Computed values

PET-OMat-S (machine-learned potential) gives the silver tantalum antimonide AgTa₂Sb₃ (space group P4̄m2, no. 115) a volume of 21.2 Å³ per atom.

PBE+D3(BJ) gives the niobium tungsten sulfide NbWS₄ (space group Cm, no. 8) a density of states within about 0.2 eV of the Fermi level of 0.447 states/eV per atom.

AM05 predicts that B20 MnSi (remark: doubtful) has a volume of 11.1 Å³ per atom. Experiment gives it a volume of 11.82 Å³/atom (diffraction).

DFT (LDA) predicts that ZrTiS4 (space group P-3m1) (-2.4% biaxial strain in the (0001) plane) has an energy relative to the unstrained cell of 12.59 meV/atom and a mean in-plane stress, positive in tension of -4.664 GPa.

rigid-ion Morse (force field) gives Mg3ZnO4 (space group C2/m) (+1.5% biaxial strain in the (001) plane) (remark: without LO-TO splitting) a highest zone-center phonon of 678 cm⁻¹.

DFT-PBEsol predicts that the zirconium tungsten carbide ZrWC₂ (space group P6̄m2, no. 187) has a volume of 11.6 Å³ per atom.

DFT-PBE predicts that SnSi₂O₆ (space group C2, no. 5) (-2.25% (001) biaxial strain) has a hole mass (harmonic mean over directions) of 3.140 m_e.

Stillinger-Weber (force field) gives Zn2SeTe (space group P-4m2) (+2% uniaxial strain along [110], other dimensions held) an energy relative to the unstrained cell of 3.340 meV/atom and a uniaxial stress, positive in tension of 2.058 GPa.

PET-OMat-S (machine-learned potential) predicts that B20 CoSi (-1% (001) biaxial strain) (remark: without LO-TO splitting) has a highest zone-center phonon of 439 cm⁻¹. As measured, unstrained CoSi (B20 cubic, P213) has a highest zone-centre phonon of 423.4 cm⁻¹ (single crystal, 40 K, inelastic neutron scattering).

DFT-PBEsol gives the lead manganese iron oxide Pb₂MnFeO₆ (space group P4/mmm, no. 123) a magnetic moment of 0.63 μB per atom.

MACE-MPA-0 (machine-learned potential) predicts that Se (space group Pm3̄m, no. 221) (+1.2% (001) biaxial strain) has an energy relative to the unstrained cell of 1.981 meV/atom and a mean in-plane stress, positive in tension of 1.157 GPa.

DFT-PBE predicts that tetragonal La₂CoO₄ (space group I4/mmm, no. 139) (AFM, alternating (001) planes) has a density of 7.097 g/cm³ and a mean distance to the nearest neighbour of 2.149 Å.

HSE06@PBE gives anatase-type SnO₂ (uniaxially strained by -2% along [110]) a theoretical smallest direct gap of 3.620 eV. Measurements on unstrained SnO2 (P42/mnm) find a band gap of 3.5 eV (approximate).

optB88-vdW predicts that a sheet of HfSSe has an electron affinity of 5.13 eV.

SCAN gives B2 CoFe a density of states within about 0.2 eV of the Fermi level of 0.343 states/eV per atom, a mean Fermi velocity of 6.657 10⁵ m/s, a spin polarisation near the Fermi level of -21.91 % and a largest spin moment on one atom of 3.045 μB. In experiments on CoFe (Pm-3m), the ordered moment is 3 μB (B2, for Fe, ordered alloy, approximate value, polarised neutron diffraction).

DFT-PBE gives SrCuOS (space group Cmcm, no. 63) a density of states within about 0.2 eV of the Fermi level of 0.186 states/eV per atom.

PET-OMAD-S (machine-learned potential) predicts that the hafnium tantalum carbide HfTa₄C₅ (space group C2/m, no. 12) has a shear modulus (Hill average) of 160.9 GPa, a Young's modulus (Hill average) of 407.5 GPa, a Poisson's ratio (Hill average) of 0.267, a longitudinal speed of sound in a polycrystal of 5.940 km/s, a transverse speed of sound in a polycrystal of 3.351 km/s and an elastic Debye temperature of 496.7 K. Measurements on HfTa4C5 (Fm-3m) find a Young's modulus of 459 GPa (ceramic, hot-pressed, 6.6% porosity).

DFT-PBE predicts that CrFeGa₂ intermetallic (space group P4/mmm, no. 123) (uniaxially strained by +2.4% along [110]) has a volume of 13.5 Å³ per atom.

HSE06@PBE predicts that ordered Sn₀.₅Si₀.₅O₂ (space group C2, no. 5) has a theoretical smallest direct gap of 4.671 eV.

DFT-r2SCAN gives CaSrTi2O6 (space group Pmm2) (-1.5% biaxial strain in the (001) plane) an electron effective mass of 0.66 electron masses.

DFT-PBEsol predicts that KAlTe2 (space group I4/mcm) (+1% biaxial strain in the (001) plane) has a lowest optical phonon at the zone centre (negative if imaginary) of 57.77 cm⁻¹, a mean electronic relative permittivity of 6.536 and a long-wavelength refractive index (mean over directions) of 2.557.

DFT-PBEsol gives ordered Hf₀.₄Ti₀.₆N (space group I4/mmm, no. 139) (uniaxially strained by +2.25% along [100]) a density of states within about 0.2 eV of the Fermi level of 0.378 states/eV per atom, an energy relative to the unstrained cell of 6.753 meV/atom and a uniaxial stress, positive in tension of 9.315 GPa.

DFT-HSE06 gives a 2D sheet of hafnium sulfide HfS₂ an ionization energy of 6.99 eV.

DFT-PBE gives In₅GaP₂Sb₄ (space group Cm, no. 8) (-1% (001) biaxial strain) an energy relative to the unstrained cell of 1.874 meV/atom and a mean in-plane stress, positive in tension of -0.928 GPa.